Calculated properties

HfCuIn intermetallic [P-62m, hexagonal] by SevenNet-0 (machine-learned potential) (remark: doubtful: it relaxed to a cell whose proportions differ from the given one's by over 8%; without LO-TO splitting) => top optical phonon 200 cm-1
cinnabar mercury telluride by WC => onset of strong absorption (10 per μm) 1.664 eV, reflectance at 589 nm 53.21 %, refractive index at 589 nm 5.082, extinction coefficient at 589 nm 2.540, refractive index at 193 nm 1.041, extinction coefficient at 193 nm 1.512; vs experiment: HgTe (F-43m): refractive index 3.7
NiFe3O6 [Cmmm] by r2SCAN meta-GGA (remark: not the ground state) => energy of formation -1.27 eV/atom
lanthanum yttrium oxide [R-3, rhombohedral], at a pressure of 3 GPa by DFT (PBEsol) => volume 15.3 Å³/atom
orpiment (arsenic trisulfide) [P21/c, monoclinic], -1.2% [001] uniaxial strain by r2SCAN+D3(BJ) => lattice constant a 4.306 Å, lattice constant b 9.638 Å, lattice constant c 12.03 Å, density 3.481 g/cm³, mean distance to the nearest neighbour 2.263 Å, shortest distance from S to its first shell of neighbours 2.250 Å; vs experiment: As2S3 (monoclinic alpha (orpiment), P21/c): a = 4.263, b = 9.606, c = 12.184 Å (300 K, P21/c setting, synchrotron powder XRD, on the paper's own axes); unstrained As2S3 (orpiment, P21/c): density 3.49 g/cm³ (from X-ray cell)
HfZrAsP [P-6m2, hexagonal] by DFT (PBEsol) => energy of formation -1.35 eV/atom
USbSe [P4/nmm] by PET-OMat-S (machine-learned potential) => volume 25.1 Å³/atom; vs experiment: volume 25.20 Å³/atom (diffraction)
MnIr4CuGe2 (manganese iridium copper germanide) [P4/mmm, tetragonal] by GAM (remark: not the ground state) => volume 13.8 Å³/atom
Ga6Al2Se5S3 [P3m1, trigonal], under biaxial strain of +1.5% in the (0001) plane by rev-vdW-DF2 => calculated smallest direct gap 0.865 eV
LaScO3 [P2/c] by HISS (remark: doubtful) => hole mass (harmonic mean over directions) 2.084 m_e
BaAu2 intermetallic [P6/mmm, hexagonal] by HSE06 hybrid DFT => volume 28.8 Å³/atom; vs experiment: volume 27.44 Å³/atom (diffraction)
SrAu2SiS4 [I222, orthorhombic] by PET-MAD-S 1.6 (machine-learned potential) => energy of formation -0.96 eV/atom
BaSrZr2O6 (barium strontium zirconium oxide) [P4/mmm, tetragonal] by MS2 (remark: doubtful) => hole mass (harmonic mean over directions) 1.265 m_e
TaCo6Cu intermetallic [P4/mmm, tetragonal] by DFT (PBEsol) => density of states within about 0.2 eV of the Fermi level 1.024 states/eV per atom, spin polarisation near the Fermi level -81.20 %, largest spin moment on one atom 1.722 μB
Mg2Cd2S3Se [R3m, rhombohedral] by DFT (PBEsol) => bulk modulus 57 GPa
MnFe2Si (manganese iron silicide) [Pm-3m, cubic] by r2SCAN meta-GGA (remark: not the ground state) => density 7.478 g/cm³, mean distance to the nearest neighbour 2.376 Å, lattice constant a 5.572 Å